Compound  Space group  Case  Theory  Result  measured
Al1 Na1 O4 Sn1  P-6  compare: mixture  DFT (PBEsol)  PBEsol equilibrium volume 10.62 Å³/atom; PBEsol formation enthalpy ΔHf at 0 K -2.189 eV atom⁻¹  -
In1 Li1  Fd-3m  compare: mixture  DFT (PBEsol)  PBEsol equilibrium volume 19.47 Å³/atom; PBEsol formation enthalpy ΔHf at 0 K -0.302 eV atom⁻¹  volume = 19.53 Å³/atom (diffraction)
B2 Mn1 O4  C2/c  compare: mixture  DFT (PBEsol)  PBEsol equilibrium volume 8.27 Å³/atom; PBEsol formation enthalpy ΔHf at 0 K -2.133 eV atom⁻¹; maximum local magnetic moment (PBEsol) 4.07 Bohr magnetons  -
Mo1 Si6 Ti2  C222  compare: mixture  DFT (PBEsol)  PBEsol equilibrium volume 13.57 Å³/atom; PBEsol formation enthalpy ΔHf at 0 K -0.652 eV atom⁻¹  -